DFT results

Task: estimate the PET-MAD-S 1.6 (machine-learned potential) result for ZnSnP$_{2}$ (No. 115) (biaxially strained by +0.8% in the (001) plane).
Answer: directionally averaged lattice thermal conductivity κ$_{L}$ at 300 K 41.62 W/m-K, phonon thermal conductivity perpendicular to the c-axis at 300 K 43.72 W/m-K, lattice thermal conductivity parallel to c (300 K) 37.42 W/m-K and directionally averaged lattice thermal conductivity at 300 K without isotope scattering 49.67 W/m-K
Measurements on unstrained ZnSnP2 (I-42d) find a thermal conductivity of 4.2 W/(m K) (polycrystal, 300 K, flash thermal diffusivity).

Q: What does PET-MAD-S 1.6 (machine-learned potential) give for InAlN2 (P3m1) (+1.6% uniaxial strain along [1-100])?
A: The directionally averaged lattice thermal conductivity κ$_{L}$ at 300 K is 87.75 W/m-K, the phonon thermal conductivity perpendicular to the c-axis at 300 K is 94.77 W/m-K, the lattice thermal conductivity parallel to c (300 K) is 73.71 W/m-K and the directionally averaged lattice thermal conductivity at 300 K without isotope scattering is 88.79 W/m-K.

Q: What does PET-OMat-S (machine-learned potential) give for BeO (No. 216)?
A: The directionally averaged lattice thermal conductivity κ$_{L}$ at 300 K is 347.8 W/m-K and the directionally averaged lattice thermal conductivity at 300 K without isotope scattering is 356.4 W/m-K.
In the lab, BeO (P63mc) shows a thermal conductivity of 250 W/(m K) (substrate).

Q: What does PET-MAD-S 1.6 (machine-learned potential) give for Si$_{3}$Ge$_{2}$Sn (No. 119) (external pressure of 2 GPa)?
A: The directionally averaged lattice thermal conductivity κ$_{L}$ at 300 K is 25.96 W/m-K, the phonon thermal conductivity perpendicular to the c-axis at 300 K is 30.85 W/m-K and the directionally averaged lattice thermal conductivity at 300 K without isotope scattering is 28.65 W/m-K.

Q: What does PBEsol give for ScInAl$_{2}$N$_{4}$ (No. 166) (external pressure of 2.5 GPa) (remark: doubtful: the k-mesh, or the interpolation on it, may be too coarse)?
A: The directionally averaged lattice thermal conductivity κ$_{L}$ at 300 K is 12.72 W/m-K, the lattice thermal conductivity parallel to c (300 K) is 7.823 W/m-K and the directionally averaged lattice thermal conductivity at 300 K without isotope scattering is 12.73 W/m-K.

Task: estimate the PET-MAD-S 1.6 (machine-learned potential) result for Mg$_{5}$ZnO$_{6}$ (No. 123) (biaxially strained by +3% in the (001) plane).
Answer: directionally averaged lattice thermal conductivity κ$_{L}$ at 300 K 11.65 W/m-K, phonon thermal conductivity perpendicular to the c-axis at 300 K 12.18 W/m-K, lattice thermal conductivity parallel to c (300 K) 10.59 W/m-K and directionally averaged lattice thermal conductivity at 300 K without isotope scattering 11.91 W/m-K

Task: estimate the PET-OMAD-S+D3(BJ) (machine-learned potential) result for rock-salt BaTe (No. 225) (external pressure of 2 GPa).
Answer: directionally averaged lattice thermal conductivity κ$_{L}$ at 300 K 12.32 W/m-K and directionally averaged lattice thermal conductivity at 300 K without isotope scattering 12.57 W/m-K

Task: estimate the PET-OMAD-S (machine-learned potential) result for MgZnO2 (P-4m2) (at 3 GPa).
Answer: directionally averaged lattice thermal conductivity κ$_{L}$ at 300 K 40.38 W/m-K, phonon thermal conductivity perpendicular to the c-axis at 300 K 44.39 W/m-K, lattice thermal conductivity parallel to c (300 K) 32.35 W/m-K and directionally averaged lattice thermal conductivity at 300 K without isotope scattering 44.12 W/m-K

Task: estimate the PET-OMat-S (machine-learned potential) result for CdTe (+1.5% uniaxial strain parallel to [110]) (remark: doubtful).
Answer: directionally averaged lattice thermal conductivity κ$_{L}$ at 300 K 5.759 W/m-K and directionally averaged lattice thermal conductivity at 300 K without isotope scattering 5.857 W/m-K
Experimentally, unstrained CdTe (F-43m) has a thermal conductivity of 7.5 W/(m K) (300 K).

Q: What does PET-OMat-S (machine-learned potential) give for GaAl7N8 (Cmmm) (+1% biaxial strain in the (001) plane)?
A: The directionally averaged lattice thermal conductivity κ$_{L}$ at 300 K is 20.74 W/m-K and the directionally averaged lattice thermal conductivity at 300 K without isotope scattering is 20.81 W/m-K.

Task: estimate the PET-OMat-S (machine-learned potential) result for Si$_{3}$GeSn$_{2}$ (No. 119) (biaxially strained by +1% in the (001) plane).
Answer: directionally averaged lattice thermal conductivity κ$_{L}$ at 300 K 42.83 W/m-K, phonon thermal conductivity perpendicular to the c-axis at 300 K 48.17 W/m-K and directionally averaged lattice thermal conductivity at 300 K without isotope scattering 53.07 W/m-K

Task: estimate the PET-MAD-S 1.6 (machine-learned potential) result for zinc-blende GeC (F-43m).
Answer: directionally averaged lattice thermal conductivity κ$_{L}$ at 300 K 260.8 W/m-K and directionally averaged lattice thermal conductivity at 300 K without isotope scattering 1060 W/m-K